crystal; symmetry; case; theory; remark; result; measured
SnHfSi2O8; P-1; -; TASK; -; computed band gap 4.20 eV; -
ordered InP0.5Sb0.5; R-3m, no. 166; -; PBE; -; lowest optical phonon at the zone centre (negative if imaginary) 68.65 cm⁻¹; -
SnMo6S8 Chevrel phase; -; neutral missing S atom (3-fold site), 30-atom cell; r2SCAN; doubtful: the average over energy may be far from the value at the Fermi level itself, and can even change the other way; density of states within about 0.4 eV of the Fermi level 0.471 states/eV per atom; -
Au; Fm-3m; (111) surface, 11.8 Å film; PET-OMat-S (machine-learned potential); -; surface energy 0.63 J/m²; Au (Fm-3m): mean surface energy = 1.41 J/m² (at melting point, in vacuum, zero creep)
YTlS2; R-3m, no. 166; neutral Cu in an interstitial position, 28-atom cell; r2SCAN; -; largest shift of a host atom 0.590 Å; -
Au2SO4; Fddd, no. 70; two-dimensional crystal, 1 layer; PBE+D3(BJ); -; electron affinity 4.15 eV; -
(001)-oriented face-centered cubic Pt surface; -; 17.6 Å film; PBEsol; -; work function 5.80 eV; Pt (Fm-3m): work function = 5.65 eV (photoelectric effect and contact potential difference)
SrLa; P-6m2; -; PET-MAD-S 1.6 (machine-learned potential); without LO-TO splitting; highest zone-center phonon 103 cm⁻¹; -
(100)-oriented W2Ti surface; Fmmm, no. 69; 6.3 Å film; r2SCAN+rVV10; -; work function 3.99 eV; -
hexagonal GaTe; P63/mmc; sheet, 1 layer; PBE+D3(BJ); -; electron affinity 3.79 eV; -
GeSiO4; P-421m; neutral O interstitial, 24-atom cell; HSE06@PBE; -; "computed widest gap near the Fermi level 5.004 eV; computed gap between filled and empty levels 5.004 eV"; -
(100)-oriented AlGaBiInSb4 surface; I-4, no. 82; 6.4 Å film; r2SCAN; -; computed band gap 0.83 eV; -
FeB-type HfSi; Pnma; (100) surface, 13.8 Å film; r2SCAN+rVV10; -; work function 2.80 eV; -
chalcopyrite GaCuSe2; -; -; r2SCAN; doubtful: it includes the strain energy of another functional's geometry; formation energy -0.57 eV per atom; formation enthalpy = -316.6 kJ/mol
Al2MgS2Se2; R-3m, no. 166; Mg-site Au, under -2.4% of biaxial strain in the (0001) plane (on the ordered crystal's own axes), 1 in 4; r2SCAN+rVV10; doubtful: the moment doesn't fit the electron count, so bands are partly filled on this k-mesh; "net spin moment of the cell 0.778 μB; largest spin moment on one atom 0.240 μB"; -
ordered InSe0.5S0.5; P3m1, no. 156; two-dimensional crystal, 1 layer; PBEsol+D3(BJ); doubtful; electron affinity 4.66 eV; -
WK2Br6; Fm-3m, no. 225; -; WC; doubtful; density of states within about 0.4 eV of the Fermi level 0.737 states/eV per atom; -
AuCsSe; Cmcm, no. 63; neutral missing Cs atom, 24-atom cell, from the pure elements; PBE; -; formation energy 2.53 eV; -
ordered WTe0.5Se1.5; P3m1, no. 156; -; SCAN; doubtful: it includes the strain energy of another functional's geometry; energy of mixing from WTe2 and WSe2 in the P63/mmc structure 21.40 meV/atom; -
ordered Mg0.5Cd0.25Zn0.25O; P3m1, no. 156; -; PBEsol; -; formation energy -1.92 eV per atom; -
ordered In0.5Ga0.5S; R3m, no. 160; two-dimensional crystal, 2 layers; PBE+D3; doubtful; electron affinity 4.82 eV; -
InGaO3; R32, no. 155; neutral antisite Ga on the In sublattice, 40-atom cell; r2SCAN; -; "mean outward shift of the defect site's first shell of neighbours -0.118 Å; largest shift of a host atom 0.175 Å"; -
AlB2-type NbB2; P6/mmm, no. 191; neutral missing B atom, 24-atom cell, Nb-rich; PBE; doubtful: it includes the strain energy of another functional's geometry; formation energy -0.72 eV; -
(110)-oriented Co4Rh surface; I4/m, no. 87; 4.0 Å film; RPBE; -; work function 3.68 eV; -
SnK2As2; C2/c, no. 15; Sn-site Sb, 1 in 6; r2SCAN; -; "net spin moment of the cell 1 μB; largest spin moment on one atom 0.091 μB"; -
Pb3S2Se; P-3m1, no. 164; neutral missing S atom (site 2 of 2), 36-atom cell; PBEsol; -; "mean outward shift of the defect site's first shell of neighbours -0.069 Å; largest shift of a host atom 0.084 Å"; -
PtCuAl4; I422; (100) surface, 6.1 Å film; r2SCAN; -; density of states within about 0.2 eV of the Fermi level 0.405 states/eV per atom; -
TaW; Cmmm; (010) surface, 18.5 Å film; PBE; -; "mean distance to the nearest neighbour 2.768 Å; distance between the film's outermost nuclei 16.21 Å; shortest distance between two atoms 2.706 Å"; -
SiO2; -; (0001) film, about 9 Å thick; PBE; -; computed smallest direct gap 3.635 eV; -
YSeH; P-6m2; Zr substituting for Y, under +0.5% of biaxial strain in the (0001) plane (on the ordered crystal's own axes), 1 in 8; TPSS; doubtful: it includes the strain energy of another functional's geometry; substitution energy 2.45 eV; -
KBBF (KBe2BO3F2); R32; Ge substituting for B, 1 in 4; PBEsol; -; "net spin moment of the cell 1 μB; largest spin moment on one atom 0.098 μB"; -
GaZnMgCuS4; I-4, no. 82; -; PBE; -; "energy of mixing from CuZn2GaS4 and CuMg2GaS4 in the I-42m structure 0.715 meV/atom; hole mass (harmonic mean over directions) 0.644 m_e"; -